Compound & Symmetry & Case & Functional & Remark & Result & measured \\
\hline
mercury(II) telluride (HgTe) & #216 & +1.6% [110] uniaxial strain, lateral dimensions fixed & MACE-MPA-0 (machine-learned potential) & without LO-TO splitting & highest zone-center phonon 95 cm-1 & HgTe (zinc blende, F-43m): highest zone-centre phonon = 116 cm⁻¹ (film, 1.5 K, resonant Raman scattering) \\
ordered Sn0.25Ge0.625Si0.125 & #160 & - & PBEsol & - & volume 25.3 Å³/atom & - \\
silver(I) tellurite (Ag2TeO3) & #28 & - & r2SCAN+rVV10 & - & calculated band gap 1.81 eV & - \\
1T-hafnium(IV) sulfide & #164 & under biaxial strain of -1.5% in the (0001) plane & GW (G₀W₀@PBE) & - & calculated band gap 1.68 eV & unstrained HfS2 (P-3m1): band gap = 1.9 eV \\
V3Nb2C5 & I4/mmm & - & PBE & - & density 6.599 g/cm³; mean distance to the nearest neighbour 2.104 Å; lattice constant a 3.057 Å; lattice constant c 21.47 Å; mean distance from the V site to its 6 nearest neighbours 2.149 Å & - \\
Sr2Fe2Ni5F18 & #2 & - & PBE+U & - & formation energy -2.79 eV/atom & - \\
Ti2VS4Se2 & #156 & under biaxial strain of -2% in the (0001) plane & LDA & - & density of states within about 0.2 eV of the Fermi level 0.522 states/eV per atom; largest spin moment on one atom 0.001 μB; spin polarisation near the Fermi level 0.70 % & - \\
CdZn2S3 & #156 & - & r2SCAN & - & lattice constant a 3.907 Å; lattice constant c 19.42 Å; density 4.389 g/cm³; mean distance to the nearest neighbour 2.361 Å; shortest distance from S to its first shell of neighbours 2.320 Å; longest distance from S to its first shell of neighbours 2.532 Å & - \\